Within SevenNet-0 (machine-learned potential), magnesium scandium yttrium oxide (MgScYO₄) (Aem2) is found to have a V/N of 12.4 Å³ per atom.

fluorite-type PtSn₂ was studied in DFT-PBE, where its B0 equals 92 GPa.

CeO2 (P42/mnm) was studied in DFT-PBE, where its total (electronic + ionic) dielectric constant equals 27.4. Experiment gives CeO2 (cubic, Fm-3m) a static permittivity of 26.

Within PBE+U, europium indium silicide (Eu₂InSi₂) (P4/mbm) is found to have a V/N of 25.4 Å³ per atom.

Within PBE+D3(BJ), AuYS2 (P3m1) is found to have a heat of formation of -1.13 eV per atom.

Within DFT (LDA), an isolated sheet of hafnium titanium selenide (Hf₂TiSe₆) (uniaxial strain of -2% in the sheet plane, transverse to the shortest primitive vector) (remark: doubtful) is found to have a DOS within ~0.2 eV of EF of 0.171 states/eV per atom.

Within DFT (LDA), indium gallium aluminum nitride (In₂Ga₂AlN₅) (R3m) (uniaxial strain ∥ [112̄0]: +3%) is found to have a calculated Eg^dir of 1.187 eV.

sodium lithium niobium oxide (NaLiNbO₂) (P3m1) was studied in revTPSS, where its DOS within ~0.2 eV of EF equals 0.348 states/eV per atom.

yttrium aluminum gallium nitride (YAl₂GaN₄) (I4/mmm) was studied in MACE-MPA-0 (machine-learned potential), where its lowest zone-center optical phonon frequency (negative if imaginary) equals -281.7 1/cm.

Within RPBE, Sc3SnC (Pm-3m) is found to have a heat of formation of -0.81 eV per atom.

Within DFT-PBEsol, YGa2N3 (Cm) (at 2.5 GPa) is found to have a unit-cell parameter a of 12.15 Å, a unit-cell parameter b of 3.370 Å, a unit-cell parameter c of 7.953 Å, a theoretical density of 5.694 g/cm³, a ⟨dNN⟩ of 1.978 Å and a d_min(Ga–first shell) of 1.891 Å.

Within PW91, lead germanide (PbGe) (I4̄m2) is found to have a DOS within ~0.2 eV of EF of 0.546 states/eV per atom and a Fermi velocity averaged over the Fermi surface of 11.22 10⁵ m/s.

Within PET-OMAD-S (machine-learned potential), 15R-SiC is found to have a V/N of 10.4 Å³ per atom. Measurements on SiC (P3m1) find a volume of 10.34 Å³/atom (diffraction).

Within PET-OMat-S (machine-learned potential), the Ta-Nb-Al compound Ta₃NbAl₈ (P3m1) is found to have a B0 of 138 GPa.

cadmium zinc sulfide (CdZn₃S₄) (P3m1) (uniaxial strain ∥ [0001]: +2.4%) was studied in DFT-PBE (remark: without LO-TO splitting), where its highest phonon wavenumber at q = 0 (without LO–TO splitting) equals 316 1/cm.

lithium copper chromium fluoride (LiCu₂CrF₇) (C2/c) was studied in PBE+U, where its unit-cell parameter a equals 12.22 Å, its unit-cell parameter b equals 7.273 Å, its unit-cell parameter c equals 7.283 Å and its lattice parameter β (conventional cell) equals 122.1 degrees.